Relaxed structures from a DFT study of interstitial Mn in ZnInGaO4 (R3m)

They can include metastable forms and reference structures, such as a clean host or a free molecule. Learned potentials proposed many of the starting structures, and made any amorphous part.

A periodic cell (Ga9In9MnO36Zn9, charge +2, atomic moments summing to 4.7 μB), relaxed in r2SCAN with forces of up to 0.17 eV/Å left:
64
Lattice="-4.966 -8.6013 0 4.966 -8.6013 0 -1.6553 -4.7785 8.5883" pbc="T T T"
Zn 1.7 -14.158 0.149
Mn -1.399 -8.834 0.145
Zn 4.811 -8.765 0.138
O 0.108 -15.38 0.478
O -1.621 -12.466 0.545
O -3.309 -9.572 0.502
O -1.677 -6.758 0.496
O 1.687 -6.736 0.544
O 1.706 -12.349 0.618
O 3.249 -9.676 0.618
O 0.033 -3.882 0.557
O 0.241 -9.717 0.653
O 0.027 -17.255 2.446
O -1.586 -14.399 2.433
O 1.697 -14.368 2.443
O -1.579 -8.681 2.419
Ga 0.052 -15.343 2.532
Ga -1.611 -12.485 2.512
O -3.265 -11.499 2.506
Ga -3.275 -9.595 2.521
Ga -1.629 -6.754 2.511
Ga 1.709 -6.735 2.511
O 0.023 -5.803 2.507
Ga 0.039 -3.875 2.508
Ga 1.689 -12.451 2.578
O 0.03 -11.539 2.588
O 3.353 -11.515 2.616
Ga 0.1 -9.638 2.609
Ga 3.331 -9.606 2.578
O 1.711 -8.627 2.59
O -1.576 -18.164 4.512
O -3.229 -15.311 4.472
O 0.054 -15.346 4.467
O -4.915 -12.479 4.465
O -1.617 -12.519 4.472
O 1.682 -12.523 4.51
O -3.281 -9.555 4.462
O 0.032 -9.6 4.52
O -1.663 -6.759 4.458
In -3.228 -11.489 5.401
In 3.31 -11.489 5.418
In 0.036 -5.833 5.399
In -1.607 -14.385 5.545
In 0.046 -17.231 5.574
In 1.683 -14.395 5.569
In 0.032 -11.524 5.568
In -1.615 -8.649 5.587
In 1.697 -8.635 5.567
O -1.612 -16.275 6.621
O -3.383 -13.366 6.649
O 0.029 -13.438 6.618
O -1.647 -10.574 6.589
O 1.709 -10.566 6.593
O -3.273 -7.687 6.626
O 0.035 -7.658 6.59
O -4.918 -10.652 6.664
O -1.527 -4.78 6.661
Zn -4.926 -12.462 7.615
Zn -3.26 -19.168 8.562
Zn -1.628 -16.323 8.575
Zn 0.056 -13.403 8.571
Zn -1.628 -10.579 8.554
Zn -3.25 -7.704 8.579
Zn 0.033 -7.704 8.554

A periodic cell (Ga9In9MnO36Zn9, charge +1, net moment 4 μB), relaxed in HSE06 with forces of up to 0.13 eV/Å left:
64
Lattice="-4.966 -8.6013 0 4.966 -8.6013 0 -1.6553 -4.7785 8.5883" pbc="T T T"
Zn -1.427 -3.006 0.144
Zn -0.218 -11.589 0.151
Zn 1.647 -8.347 0.162
O 1.66 -12.36 0.485
O -3.324 -9.557 0.535
O 0.065 -9.594 0.475
O 3.252 -9.597 0.485
O -1.664 -6.679 0.537
O 0 -15.291 0.554
O -1.774 -12.505 0.615
O 1.668 -6.541 0.614
O 0.13 -3.896 0.621
O -0.018 -11.479 2.424
O 3.336 -11.483 2.445
O -1.633 -8.614 2.427
O 1.656 -8.576 2.424
O -0.016 -17.217 2.504
Ga 0.004 -15.293 2.507
O 1.66 -14.314 2.512
Ga 1.657 -12.408 2.506
Ga -3.3 -9.556 2.501
Ga 0.007 -9.561 2.522
Ga 3.299 -9.566 2.504
Ga -1.649 -6.699 2.502
O -1.647 -14.338 2.623
Ga -1.685 -12.429 2.574
O -3.308 -11.452 2.565
Ga 1.647 -6.657 2.575
O -0.012 -5.743 2.56
Ga 0.036 -3.843 2.589
O -1.701 -18.166 4.452
O -3.33 -15.334 4.501
O 0.02 -15.304 4.479
O -4.968 -12.423 4.508
O -1.624 -12.384 4.501
O 1.639 -12.378 4.454
O 0.015 -9.566 4.453
O -3.27 -9.536 4.462
O -1.649 -6.734 4.463
In 0.004 -17.263 5.401
In -1.699 -14.309 5.411
In 1.71 -14.307 5.395
In -1.641 -8.609 5.544
In -3.308 -11.457 5.564
In 3.312 -11.468 5.561
In 0.003 -11.449 5.568
In 1.642 -8.612 5.564
In -0.006 -5.739 5.569
O -3.294 -13.386 6.58
O -4.972 -10.484 6.573
O -1.65 -10.5 6.605
O 1.659 -10.511 6.601
O -0.006 -7.655 6.603
O -1.684 -4.786 6.574
O -1.593 -16.221 6.653
O 0.01 -13.441 6.653
O -3.359 -7.617 6.661
Mn 0.014 -15.288 7.607
Zn -0.002 -19.103 8.542
Zn 3.297 -13.387 8.545
Zn -3.305 -13.383 8.559
Zn -1.676 -10.522 8.564
Zn 1.682 -10.526 8.552
Zn 0 -7.624 8.562

A periodic cell (Ga9In9MnO36Zn9, charge +5, net moment 2 μB), relaxed in DD-RSH-CAM with forces of up to 0.13 eV/Å left:
64
Lattice="-4.966 -8.6013 0 4.966 -8.6013 0 -1.6553 -4.7785 8.5883" pbc="T T T"
Zn 0.16 -5.752 0.007
Zn 1.727 -3.038 0.008
Zn 1.638 -14.104 0.144
Zn 4.732 -8.742 0.144
Mn -1.589 -8.666 0.24
O 0.161 -15.411 0.429
O -0.13 -9.509 0.377
O -3.084 -9.489 0.472
O -1.622 -6.96 0.476
O -1.582 -12.52 0.563
O 1.681 -12.302 0.627
O 3.194 -9.681 0.628
O 1.751 -6.747 0.564
O 0.022 -3.863 0.591
O 0.074 -17.311 2.34
O 1.763 -14.385 2.339
O -1.584 -8.67 2.3
O -3.256 -11.487 2.445
O 0.021 -5.812 2.447
Ga 0.101 -15.376 2.506
O -1.541 -14.429 2.486
Ga -1.593 -12.496 2.521
O 0.017 -11.447 2.494
O 1.622 -8.667 2.496
Ga 1.725 -6.749 2.522
Ga 0.053 -3.881 2.54
Ga 1.681 -12.431 2.557
Ga 3.306 -9.616 2.559
O 3.37 -11.529 2.694
Ga -3.277 -9.629 2.658
Ga -1.599 -6.724 2.656
Ga 0.048 -9.612 2.767
O 0.141 -15.4 4.412
O -1.575 -18.117 4.462
O -3.246 -15.298 4.498
O 1.636 -12.554 4.461
O -4.847 -12.519 4.547
O -1.641 -12.516 4.497
O -3.235 -9.573 4.511
O -1.628 -6.789 4.51
O 0.002 -9.586 4.599
In 3.287 -11.482 5.232
In -1.504 -14.449 5.405
In -3.195 -11.474 5.493
In 0.038 -5.87 5.491
In 0.062 -17.238 5.571
In 1.694 -14.411 5.569
In 0.043 -11.544 5.608
In 1.718 -8.64 5.608
In -1.607 -8.656 5.705
O 1.761 -10.599 6.527
O -1.585 -16.262 6.574
O 0.026 -13.473 6.574
O -1.617 -10.596 6.64
O -3.275 -7.692 6.612
O 0.069 -7.675 6.641
O -4.889 -10.595 6.656
O -1.569 -4.843 6.654
O -3.464 -13.317 7.024
Zn -5.174 -12.332 7.449
Zn -3.228 -19.189 8.514
Zn -1.661 -16.322 8.531
Zn 0.039 -13.379 8.531
Zn -3.259 -7.703 8.556

A periodic cell (Ga9In9MnO36Zn9, charge +4, net moment 3 μB), relaxed in DD-RSH-CAM:
64
Lattice="-4.966 -8.6013 0 4.966 -8.6013 0 -1.6553 -4.7785 8.5883" pbc="T T T"
Zn 1.635 -14.151 0.154
Zn 4.77 -8.725 0.157
Mn -1.531 -8.736 0.293
O 0.114 -15.384 0.462
O 0.042 -9.559 0.519
O -3.215 -9.415 0.477
O -1.713 -6.948 0.473
O -1.597 -12.465 0.557
O 1.703 -12.341 0.622
O 3.235 -9.682 0.629
O 1.72 -6.746 0.562
O 0.028 -3.875 0.573
O -1.581 -8.694 2.28
O 0.034 -17.272 2.41
O 1.728 -14.379 2.387
O -3.269 -11.476 2.449
O 0.004 -5.818 2.445
Ga 0.057 -15.348 2.523
O -1.576 -14.397 2.461
Ga -1.602 -12.48 2.515
O 0.039 -11.493 2.526
O 1.681 -8.649 2.549
Ga 1.719 -6.74 2.518
Ga 0.05 -3.884 2.522
Ga 1.698 -12.444 2.567
Ga -3.31 -9.608 2.597
Ga 3.323 -9.62 2.575
Ga -1.626 -6.732 2.597
O 3.376 -11.532 2.665
Ga 0.098 -9.632 2.667
O 0.084 -15.361 4.438
O -1.573 -18.157 4.494
O -3.244 -15.292 4.496
O -4.838 -12.528 4.52
O -1.642 -12.513 4.493
O 1.668 -12.538 4.482
O -3.25 -9.559 4.476
O 0.004 -9.585 4.534
O -1.645 -6.793 4.472
In 3.308 -11.497 5.336
In -1.559 -14.413 5.509
In 1.683 -14.405 5.549
In -3.205 -11.467 5.451
In 0.028 -5.871 5.453
In 0.051 -17.228 5.552
In 0.041 -11.529 5.578
In 1.708 -8.643 5.581
In -1.61 -8.659 5.65
O 1.723 -10.577 6.544
O -1.593 -16.278 6.585
O 0.042 -13.449 6.577
O -4.898 -10.659 6.644
O -1.632 -10.586 6.61
O -3.276 -7.69 6.594
O 0.048 -7.673 6.609
O -1.528 -4.801 6.632
O -3.337 -13.42 7
Zn -5.028 -12.423 7.506
Zn -3.255 -19.16 8.536
Zn 0.061 -13.396 8.541
Zn -1.625 -16.299 8.552
Zn -1.55 -10.561 8.577
Zn -3.255 -7.704 8.553
Zn 0.051 -7.745 8.578

A periodic cell (Ga9In9MnO36Zn9, charge +3, net moment 4 μB), relaxed in DD-RSH-CAM with forces of up to 0.13 eV/Å left:
64
Lattice="-4.966 -8.6013 0 4.966 -8.6013 0 -1.6553 -4.7785 8.5883" pbc="T T T"
Zn 4.796 -8.746 0.146
Zn 1.701 -14.154 0.193
Mn -1.52 -8.812 0.283
O 0.132 -15.385 0.461
O -3.307 -9.531 0.505
O -1.694 -6.771 0.519
O -1.609 -12.46 0.557
O 1.709 -12.335 0.632
O 3.243 -9.674 0.63
O 0.122 -9.625 0.572
O 1.701 -6.739 0.557
O 0.025 -3.872 0.576
O -1.589 -8.709 2.257
O 0.02 -17.256 2.44
O -1.579 -14.399 2.449
O 1.692 -14.36 2.443
Ga 0.052 -15.344 2.532
Ga -1.606 -12.487 2.516
O -3.266 -11.502 2.5
Ga -3.318 -9.619 2.548
Ga -1.624 -6.713 2.52
Ga 1.715 -6.735 2.516
O 0.032 -5.801 2.494
Ga 0.052 -3.885 2.524
Ga 1.696 -12.44 2.581
O 0.035 -11.52 2.558
Ga 0.107 -9.641 2.615
Ga 3.326 -9.616 2.576
O 1.698 -8.638 2.571
O 3.375 -11.527 2.654
O -3.258 -9.552 4.449
O -1.645 -6.784 4.435
O -1.575 -18.167 4.503
O 0.063 -15.354 4.455
O -3.234 -15.294 4.5
O -4.854 -12.516 4.519
O -1.638 -12.526 4.499
O 1.681 -12.522 4.501
O 0.01 -9.591 4.499
In -3.211 -11.465 5.421
In 3.317 -11.495 5.376
In 0.035 -5.859 5.447
In 0.051 -17.228 5.546
In -1.576 -14.407 5.543
In 1.687 -14.405 5.527
In 0.038 -11.524 5.57
In -1.609 -8.653 5.598
In 1.702 -8.642 5.562
O -1.596 -16.289 6.59
O 0.049 -13.445 6.58
O -4.894 -10.657 6.63
O -1.635 -10.575 6.579
O 1.712 -10.566 6.552
O -3.269 -7.686 6.586
O 0.038 -7.684 6.581
O -1.511 -4.785 6.635
O -3.357 -13.443 6.942
Zn -4.982 -12.407 7.542
Zn -3.257 -19.162 8.546
Zn 0.054 -13.398 8.549
Zn -1.617 -16.309 8.561
Zn -1.615 -10.571 8.568
Zn -3.253 -7.697 8.554
Zn 0.03 -7.728 8.561

A periodic cell (Ga9In9MnO36Zn9, charge +2, net moment 5 μB), relaxed in DD-RSH-CAM:
64
Lattice="-4.966 -8.6013 0 4.966 -8.6013 0 -1.6553 -4.7785 8.5883" pbc="T T T"
Zn -0.206 -11.596 0.178
Zn 1.662 -8.358 0.18
Zn -1.441 -2.991 0.16
O 1.659 -12.354 0.498
O -3.319 -9.563 0.546
O 0.082 -9.605 0.479
O 3.252 -9.595 0.499
O -1.654 -6.68 0.545
O -0.007 -15.287 0.562
O -1.768 -12.498 0.626
O 1.663 -6.554 0.626
O 0.113 -3.888 0.633
O -0.018 -11.479 2.433
O -1.624 -8.618 2.43
O 1.657 -8.578 2.432
O -0.012 -17.216 2.506
Ga 0.004 -15.292 2.509
O 1.662 -14.316 2.504
Ga 1.658 -12.413 2.512
O 3.332 -11.479 2.452
Ga -3.297 -9.558 2.503
Ga 0.011 -9.562 2.529
Ga 3.303 -9.563 2.513
Ga -1.646 -6.699 2.502
O -1.646 -14.34 2.617
Ga -1.687 -12.433 2.578
O -3.305 -11.454 2.568
Ga 1.648 -6.656 2.579
O -0.009 -5.744 2.568
Ga 0.036 -3.842 2.592
O -1.695 -18.162 4.453
O -3.325 -15.329 4.5
O 0.017 -15.3 4.48
O -4.969 -12.422 4.503
O -1.628 -12.392 4.5
O 1.639 -12.387 4.452
O 0.017 -9.566 4.455
O -3.274 -9.534 4.462
O -1.657 -6.732 4.461
In 0.002 -17.259 5.396
In -1.699 -14.308 5.407
In 1.707 -14.306 5.396
In 3.31 -11.468 5.548
In -1.645 -8.605 5.53
In 1.646 -8.61 5.55
In -3.311 -11.459 5.554
In 0.005 -11.454 5.55
In -0.008 -5.737 5.554
O -1.595 -16.22 6.641
O -3.301 -13.384 6.565
O 0.009 -13.443 6.641
O -4.973 -10.489 6.56
O -1.649 -10.499 6.586
O 1.655 -10.51 6.587
O -0.007 -7.655 6.587
O -1.677 -4.782 6.561
O -3.373 -7.607 6.655
Mn -0.007 -15.286 7.607
Zn -4.964 -10.505 8.545
Zn -1.661 -4.784 8.546
Zn -3.299 -13.386 8.558
Zn -1.667 -10.514 8.562
Zn 1.669 -10.52 8.555
Zn -0.004 -7.635 8.562

A periodic cell (Ga9In9MnO36Zn9, charge +1, net moment 4 μB), relaxed in DD-RSH-CAM:
64
Lattice="-4.966 -8.6013 0 4.966 -8.6013 0 -1.6553 -4.7785 8.5883" pbc="T T T"
Zn -0.212 -11.588 0.168
Zn 1.649 -8.355 0.177
Zn -1.435 -3 0.16
O 1.66 -12.352 0.494
O -3.321 -9.564 0.544
O 0.073 -9.599 0.485
O 3.246 -9.599 0.493
O -1.655 -6.678 0.545
O -0.005 -15.288 0.561
O -1.769 -12.5 0.627
O 1.665 -6.55 0.627
O 0.122 -3.892 0.632
O -0.02 -11.478 2.431
O 3.335 -11.482 2.447
O -1.63 -8.615 2.432
O 1.654 -8.575 2.43
O -0.017 -17.217 2.498
Ga 0.004 -15.293 2.508
O 1.661 -14.313 2.503
Ga 1.656 -12.409 2.509
Ga -3.3 -9.557 2.502
Ga 0.007 -9.561 2.528
Ga 3.299 -9.565 2.508
Ga -1.649 -6.698 2.502
O -1.647 -14.338 2.619
Ga -1.687 -12.433 2.578
O -3.306 -11.452 2.566
Ga 1.649 -6.654 2.579
O -0.011 -5.744 2.563
Ga 0.038 -3.843 2.593
O -1.696 -18.164 4.449
O 1.64 -12.384 4.45
O -3.325 -15.331 4.501
O 0.021 -15.303 4.476
O -4.969 -12.422 4.503
O -1.627 -12.39 4.5
O 0.014 -9.564 4.455
O -3.276 -9.535 4.461
O -1.654 -6.731 4.461
In -0.002 -17.262 5.399
In -1.696 -14.31 5.412
In 1.707 -14.303 5.394
In -1.647 -8.605 5.538
In -3.311 -11.46 5.56
In 0.008 -11.456 5.558
In 3.309 -11.467 5.554
In 1.651 -8.613 5.555
In -0.006 -5.736 5.564
O -1.591 -16.219 6.647
O -3.298 -13.385 6.566
O 0.009 -13.444 6.646
O -4.972 -10.491 6.56
O -1.646 -10.501 6.587
O 1.655 -10.51 6.589
O -0.003 -7.657 6.586
O -1.677 -4.783 6.561
O -3.365 -7.614 6.655
Mn 0.009 -15.288 7.605
Zn 3.299 -13.388 8.545
Zn -4.965 -10.502 8.543
Zn -3.303 -13.384 8.558
Zn -1.666 -10.516 8.561
Zn 1.671 -10.52 8.554
Zn -0.001 -7.635 8.56

A periodic cell (Ga9In9MnO36Zn9, charge +3, net moment 4 μB), relaxed in HSE06 with forces of up to 0.14 eV/Å left:
64
Lattice="-4.966 -8.6013 0 4.966 -8.6013 0 -1.6553 -4.7785 8.5883" pbc="T T T"
Zn -3.099 -5.824 0.138
Zn 3.118 -5.796 0.186
Mn 0.13 -11.243 0.263
O 0.011 -15.147 0.483
O -1.567 -12.417 0.499
O 1.647 -12.431 0.504
O -3.306 -9.49 0.539
O -0.014 -9.414 0.544
O 3.316 -9.498 0.562
O -1.525 -6.696 0.627
O 1.544 -6.699 0.62
O 0.024 -3.774 0.556
O 0.064 -11.355 2.238
O 0.017 -17.112 2.49
Ga 0.014 -15.222 2.543
O -1.655 -14.296 2.45
O 1.685 -14.296 2.469
Ga -1.646 -12.381 2.514
Ga 1.712 -12.396 2.549
O -3.259 -11.413 2.456
O 3.326 -11.412 2.524
Ga -3.294 -9.497 2.502
Ga 3.333 -9.486 2.52
Ga 0.044 -3.76 2.506
Ga 0.004 -9.432 2.586
O -1.642 -8.553 2.558
O 1.666 -8.549 2.575
Ga -1.602 -6.65 2.59
Ga 1.644 -6.643 2.588
O 0.031 -5.662 2.614
O -1.573 -12.351 4.42
O -1.631 -18.051 4.516
O -3.227 -15.225 4.535
O -0.019 -15.207 4.504
O 1.608 -12.351 4.452
O -4.907 -12.344 4.467
O 0.007 -9.564 4.49
O -3.299 -9.528 4.47
O -1.645 -6.627 4.507
In 3.332 -11.46 5.385
In 1.611 -8.528 5.449
In 0.081 -17.116 5.463
In -3.274 -11.409 5.505
In 1.677 -14.274 5.577
In -1.625 -14.232 5.565
In 0.012 -11.412 5.595
In -1.649 -8.542 5.553
In 0.014 -5.664 5.557
O -3.28 -13.293 6.572
O 0.018 -13.312 6.609
O -1.653 -10.458 6.588
O -3.303 -7.589 6.594
O 0.034 -7.598 6.579
O -1.646 -4.68 6.567
O -5.047 -10.396 6.661
O 1.744 -10.4 6.652
O -1.579 -16.25 6.922
Zn -1.665 -18.187 7.576
Zn -1.649 -21.905 8.545
Zn -3.343 -13.317 8.533
Zn -1.652 -10.435 8.549
Zn -4.938 -16.185 8.553
Zn 0.037 -13.32 8.567
Zn -3.252 -7.578 8.554

A periodic cell (Ga9In9MnO36Zn9, charge +2, net moment 5 μB), relaxed in DD-RSH-CAM with forces of up to 0.11 eV/Å left:
64
Lattice="-4.966 -8.6013 0 4.966 -8.6013 0 -1.6553 -4.7785 8.5883" pbc="T T T"
Zn 0.21 -11.594 0.183
Zn -1.662 -8.362 0.184
Zn 1.447 -2.984 0.168
O -1.655 -12.353 0.499
O -3.245 -9.596 0.491
O -0.075 -9.602 0.492
O 3.306 -9.563 0.547
O -0.002 -15.286 0.55
O 1.772 -12.494 0.633
O 1.651 -6.685 0.559
O -1.654 -6.554 0.622
O -0.114 -3.892 0.623
O -3.328 -11.48 2.435
O 0.019 -11.48 2.445
O -1.655 -8.58 2.434
O 0.024 -17.218 2.451
Ga 0.007 -15.3 2.505
O -1.652 -14.315 2.499
Ga -1.656 -12.413 2.515
Ga -3.304 -9.563 2.526
Ga -0.014 -9.566 2.522
Ga 3.32 -9.56 2.503
O 1.634 -8.619 2.475
Ga 1.656 -6.693 2.505
O 1.647 -14.346 2.564
Ga 1.691 -12.445 2.596
O 3.315 -11.457 2.571
Ga -1.662 -6.658 2.579
O 0.008 -5.739 2.601
Ga -0.031 -3.833 2.575
O -1.623 -18.139 4.458
O -3.294 -15.305 4.47
O 0 -15.335 4.464
O -4.939 -12.394 4.494
O -1.673 -12.387 4.455
O 1.652 -12.422 4.505
O -3.298 -9.567 4.455
O -0.039 -9.561 4.456
O -1.666 -6.73 4.498
In -1.604 -14.307 5.393
In 1.656 -8.658 5.402
In -0.04 -5.71 5.412
In 0.009 -17.209 5.53
In -1.667 -8.614 5.549
In 1.643 -14.341 5.556
In -3.305 -11.455 5.552
In -0.005 -11.471 5.557
In 3.311 -11.46 5.553
O -1.717 -16.214 6.64
O -3.308 -13.448 6.633
O -0.023 -13.387 6.566
O -4.963 -10.502 6.579
O -1.658 -10.508 6.59
O 1.649 -10.492 6.562
O -3.316 -7.656 6.584
O 0.064 -7.613 6.641
O -1.647 -4.784 6.562
Mn -3.296 -15.289 7.606
Zn 1.654 -10.506 8.547
Zn -1.654 -4.782 8.549
Zn -0.017 -19.117 8.557
Zn 1.649 -16.235 8.559
Zn -0.012 -13.388 8.557
Zn -1.644 -10.52 8.561
